Simulation summary

Sr2LuSbO6 in C2/m, on the lattice of Sr2LuBiO6 by AM05 → calculated smallest direct gap 2.860 eV
GeS2 (germanium disulphide) in I-42d, at 4 GPa by rSCAN → calculated smallest direct gap 2.919 eV
Zn2SrP2 in P-3m1 by HSE06 → calculated smallest direct gap 1.812 eV; vs measured: smallest direct gap = 1.89 eV (powder, diffuse reflectance)
AuRb2Br in Cmcm, lattice parameters set to Rb2AuCl values by r²SCAN → calculated smallest direct gap 0.743 eV
ordered K0.5Na0.5Se3At in R3 by PBE0 → calculated smallest direct gap 2.623 eV
Cu2ScAlSe4 in I-42m by r²SCAN → calculated smallest direct gap 1.477 eV
delafossite silver aluminium oxide in R-3m, ε_biax = +0.8% in the (0001) plane by r2SCAN0 → calculated smallest direct gap 5.249 eV
Ba2NF in R-3m by HSE06 → calculated smallest direct gap 1.928 eV
Ti3N4 (trititanium tetranitride) in C2/m, lattice parameters set to Hf3N4 values by AM05 → calculated smallest direct gap 0.769 eV
LuCaNaH6 in P-6 by mBEEF → calculated smallest direct gap 4.268 eV
Al3P2As in Pmn21, on the lattice of Ga3P2As by HISS → calculated smallest direct gap 2.266 eV
ordered In0.25Ga0.75As0.5Sb0.5 in Amm2 by HISS → calculated smallest direct gap 0.377 eV
PtTiS2Se2 in P3m1 by r²SCAN → calculated smallest direct gap 0.408 eV
Ba4N2HI in R-3m, +0.75% uniaxial strain parallel to [0001] by r2SCANh → calculated smallest direct gap 2.041 eV
MgCN2 (magnesium carbodiimide) in P63/mmc, -3.6% uniaxial strain parallel to [1-100] by HSE06 → calculated smallest direct gap 5.249 eV, energy relative to the unstrained cell 6.501 meV/atom, uniaxial stress, positive in tension -5.140 GPa
Ga3InSc2N6 in P-3m1 by HSE06 → calculated smallest direct gap 2.977 eV